anticotunnite magnesium silicide, barium-on-magnesium substitution (12-fold site), 1-in-16 replacement by rev-vdW-DF2 (remark: doubtful: it includes the strain energy of another functional's geometry) → substitution energy E<sub>sub</sub> 0.39 eV
Cu<sub>3</sub>InO<sub>2</sub> (110) in Cmce, film 11.4 angstroms in thickness by r2SCAN → mean NN distance 1.938 Å, extent of the slab's atomic coordinates along the surface normal 9.208 Å, shortest interatomic distance 1.823 Å
NiRh<sub>2</sub>Zn<sub>3</sub> in P-3m1 by PBEsol → second-order elastic constant C<sub>33</sub> 352.0 GPa, second-order elastic constant C<sub>44</sub> 62.42 GPa, ν (Hill average) 0.328, polycrystalline longitudinal sound velocity 5.365 km/s, isotropic aggregate V<sub>S</sub> 2.712 km/s, θ<sub>D</sub> from the mean sound velocity 388.6 K
CaMoSiO5 in C2/c, In substituting for Si, 1 in 4 by PBEsol+DMFT → long-time d-shell moment in the paramagnet (maximum over sites) 1.581 μ_B, largest instantaneous d-electron local moment 2.078 μ_B
zinc-blende GeSi, zinc-on-silicon substitution, 1-in-27 replacement by PBEsol (remark: doubtful: the moment doesn't fit the electron count, so bands are partly filled on this k-mesh) → cell spin magnetic moment 0.750 μ_B, highest spin magnetic moment among all atomic sites 0.049 μ_B
HgS<sub>3</sub>Zn<sub>2</sub> in P2<sub>1</sub> by PBEsol (remark: doubtful: it relaxed to a cell whose proportions differ from the given one's by over 8%) → lowest zone-center optical phonon frequency (negative if imaginary) 21.97 cm-1
La<sub>2</sub>P<sub>2</sub>Pd<sub>5</sub> in P4/mmm, neutral interstitial carbon, vs. pure elements, 36 atoms/cell by r2SCAN+rVV10 (remark: doubtful: it includes the strain energy of another functional's geometry) → formation energy 1.57 eV
RhTeBr in P21/m, sheet, 2 layers by rVV10 → ionization potential (IP) 5.99 eV
RuSe2 in C2/m by r2SCAN+D3(BJ) → V/N 20.2 Å³/atom; vs experiment: RuSe2 (Pa-3): volume = 17.41 Å³/atom (diffraction)
As<sub>3</sub>Be<sub>2</sub>PPbSn in P1 by r2SCAN+rVV10 (remark: doubtful: it includes the strain energy of another functional's geometry) → ΔE<sub>mix</sub> vs. C2 Be<sub>2</sub>Sn<sub>2</sub>PAs<sub>3</sub> and C2 Be<sub>2</sub>Pb<sub>2</sub>PAs<sub>3</sub> 1.296 meV atom⁻¹
Au<sub>12</sub>Pd<sub>3</sub>V in P4/mmm by PBEsol → density of states N(E) averaged over approximately E<sub>F</sub> ± 0.4 eV 0.536 states/eV per atom, spin polarisation near the Fermi level 27.42 %, highest spin magnetic moment among all atomic sites 2.303 μ_B
GeO<sub>8</sub>Si<sub>2</sub>Sn in Pm by PBEsol → V/N 9.3 Å³/atom